Computed values

| Formula | Symmetry | System | Method | Remark | Result | measured |
|---|---|---|---|---|---|---|
| GaInB2N4 | #121 | - | r2SCAN meta-GGA | - | bulk modulus B 243 GPa | - |
| Hg2CuTi-type GaFeTi2 | - | +2.4% uniaxial strain parallel to [111] | PET-OMat-S (machine-learned potential) | - | strain energy 3.789 meV per atom; uniaxial normal stress (compression negative) 3.476 GPa | - |
| BiCo2SbO6 | #148 | spin-polarized, FM | DFT (PBEsol) | - | volume 13.0 Å^3/atom | - |
| Ga4Ni4Ru3FeMn4 | #215 | -0.75% uniaxial strain parallel to [111] | r2SCAN meta-GGA | - | lattice parameter a 5.838 Å; density 9.116 g/cm^3; nearest-neighbor distance averaged over all atoms 2.494 Å; distance from nickel to the closest atom in its first coordination shell 2.490 Å; longest center-to-vertex distance in the Ni coordination polyhedron 2.920 Å; average strain perpendicular to the loading direction 0.169 % | - |
| Ir2Pt2Cu3 intermetallic | #12 | - | HSE06 hybrid DFT | - | DOS within ~0.2 eV of EF 0.569 states/eV per atom | - |
| indium gallium aluminum arsenide In2Ga3Al3As8 | #156 | 0% unlike-species pairs, P3m1 ordering | DFT (PBEsol) | - | energy relative to the P3m1 ordering with 20% unlike pairs -1.342 meV per atom | - |
| zirconium titanium telluride ZrTiTe4 | #10 | -1% uniaxial strain parallel to [001] | r2SCAN+D3(BJ) | doubtful | DOS within ~0.2 eV of EF 0.300 states/eV per atom | - |
| Cr3GaC2 | P63/mmc | +0.5% uniaxial strain along [11-20] | PET-OMat-S (machine-learned potential) | - | volume 10.4 Å^3/atom | - |
| triclinic silver dimolybdate | - | (100) biaxial strain, ε = -2% | HSE06 hybrid DFT | - | lattice parameter a 6.109 Å; cell parameter along the b axis 7.580 Å; length of lattice vector c 7.542 Å; density 5.573 g/cm^3; nearest-neighbor distance averaged over all atoms 1.859 Å; distance from oxygen to the closest atom in its first coordination shell 1.696 Å | Ag2Mo2O7 (P-1): a = 6.091, b = 7.459, c = 7.667 Å (single crystal, 150 K, single-crystal XRD, on the paper's own axes) |
| Ge3SSe5 | #157 | fixed Pt3SSe5 cell | DFT-LDA | doubtful: it relaxed to a cell whose proportions differ from the given one's by over 8% | DOS within ~0.2 eV of EF 0.386 states/eV per atom | - |
| titanium cobalt ruthenium silicide Ti3Co2RuSi3 | #38 | - | r2SCAN meta-GGA | - | E_f -0.79 eV per atom | - |
| Ga2CoSSe3 | #1 | - | PET-OMat-S+D3(BJ) (machine-learned potential) | not the ground state; without LO-TO splitting | highest Γ-point phonon frequency 330 1/cm | - |
| PbCdSnTe3 | P3m1 | +3.6% biaxial strain in the (0001) plane | r2SCAN meta-GGA | - | (0001) out-of-plane strain -3.875 % | - |
| AgSb2Br12 | #2 | - | r2SCAN+D3(BJ)-ATM+SOC | doubtful: it includes the strain energy of another functional's geometry | E_f -0.61 eV per atom | - |
| iron titanium silicide Fe4TiSi3 | #123 | (001) biaxial strain, ε = -1% | r2SCAN meta-GGA | doubtful: the gap is so narrow that the bands may be crossed or inverted | computed bandgap energy 0.09 eV | - |
| Mg2ZnAl intermetallic | #99 | - | PET-OMat-S (machine-learned potential) | - | lowest q = 0 optical phonon frequency ν_opt (minus sign if imaginary) 105.1 1/cm | - |